Calculated properties

chalcopyrite silver aluminum sulfide, at 1 GPa by HSE -> volumetric change -1.503 %
trigonal Mn6N [P-31m] by GGA-PBEsol -> lattice parameter a 4.403 angstrom, c 4.052 angstrom, calculated density 8.388 g/cm^3, average nearest-neighbor distance 1.849 angstrom
tetragonal LaLuP2 [P4/mmm] by PET-OMat-S (machine-learned potential) -> V/N 25 Å^3/atom
rhombohedral O8Sb2Sr3 [R-3m] by GGA-PBEsol -> lowest Γ-point phonon frequency excluding acoustic modes (imaginary reported as negative) -113.1 cm⁻¹, mean high-frequency relative permittivity 3.735, static refractive index n(0) averaged over directions 1.933, birefringence (ne − no) 0.015
NiAs-type MgTe [P63/mmc] by M06-SX -> V/N 26 Å^3/atom [lab value: MgTe (P63mc): volume 32.42 Å³/atom (diffraction)]
wurtzite-derived Mg2N3Sb by mTASK -> calculated smallest valence-to-conduction band gap at the same k-point 2.893 eV
orthorhombic Cu3PdPt [Imm2] by GGA-PBEsol -> calculated density 12.70 g/cm^3, average nearest-neighbor distance 2.511 angstrom, lattice parameter a 2.672 angstrom, lattice parameter b 3.656 angstrom, c 13.17 angstrom, average nearest-neighbor distance at the 12-coordinate Cu site 2.607 angstrom
tetragonal AgBiCu2F8 [I-4], -3.6% uniaxial strain along [110], other dimensions held by r²SCAN -> average nearest-neighbor distance 1.959 angstrom, minimum distance from Cu to its nearest neighbors 1.889 angstrom, d_max from Cu to its first coordination shell 1.902 angstrom
rhombohedral CdHg3Te7Zn3 [R3m] by PET-MAD-S 1.6 (machine-learned potential) -> E_f -0.4 eV atom⁻¹
monoclinic Cu2SiTe3 [Cm] by r²SCAN -> E_f -0.1 eV atom⁻¹
wurtzite-stannite Ag2HgSe4Sn by MACE-MPA-0 (machine-learned potential) -> E_f -0.3 eV atom⁻¹
monoclinic KLiO2Zn [C2/m], +2.4% uniaxial strain along [001] by HSE -> calculated smallest valence-to-conduction band gap at the same k-point 3.910 eV